Q: What does DFT (r2SCAN) give for B2W3 (P4/mbm)?
A: The net magnetic moment is 0.0 μB per atom.

Task: estimate the DFT (r2SCAN) result for Bi2Ga4O9 (Pbam).
Answer: net magnetic moment 0.0 μB per atom

Task: estimate the DFT-PBEsol result for B4CsHf8S18Sc12 (Pmm2).
Answer: net magnetic moment 0.0 μB per atom

Q: What does DFT (r2SCAN) give for C4Hg2Sc2Ta3 (P63/mmc)?
A: The net magnetic moment is 0.0 μB per atom.

Q: What does DFT (r2SCAN) give for Ir7Ni2Rh3W4 (Pm)?
A: The net magnetic moment is 0.0 μB per atom.

Task: estimate the DFT (r2SCAN) result for Ge3MnMoNbZr3 (Imm2).
Answer: net magnetic moment 0.0 μB per atom

Task: estimate the r2SCAN+U result for Ce8Pt2HfO20 (C2).
Answer: net magnetic moment 0.0 μB per atom

Task: estimate the DFT (r2SCAN) result for Ca6Cu22In (Fm-3m).
Answer: net magnetic moment 0.0 μB per atom

Q: What does DFT (r2SCAN) give for O6PtSr4 (R-3c)?
A: The net magnetic moment is 0.0 μB per atom.

Q: What does DFT (r2SCAN) give for Ga10Ni3Pt2 (I4/mmm)?
A: The net magnetic moment is 0.0 μB per atom.

Q: What does r2SCAN+D4 give for AlGeTe (P-3m1)?
A: The net magnetic moment is 0.0 μB per atom.

Task: estimate the DFT (r2SCAN) result for CaIrO3 (calcium iridate) (C2/m) (remark: the magnetic order is undecided).
Answer: net magnetic moment 0.0 μB per atom
As measured, CaIrO3 (Cmcm) has a saturation moment per atom of 0.008 μB (polycrystal, 5 K, SQUID magnetometry).

Q: What does DFT (r2SCAN) give for Hf2Si2SbAs (Pmma)?
A: The net magnetic moment is 0.0 μB per atom.

Q: What does r2SCAN+rVV10 give for Al15GeS16Te8 (Cm) (remark: the magnetic order is undecided)?
A: The net magnetic moment is 0.0 μB per atom.

Q: What does DFT (r2SCAN) give for CoNi3Pt2 (C2/m)?
A: The net magnetic moment is 0.8 μB per atom.

Task: estimate the hybrid DFT (HSE06) result for O6V5 (C2/m).
Answer: net magnetic moment 0.0 μB per atom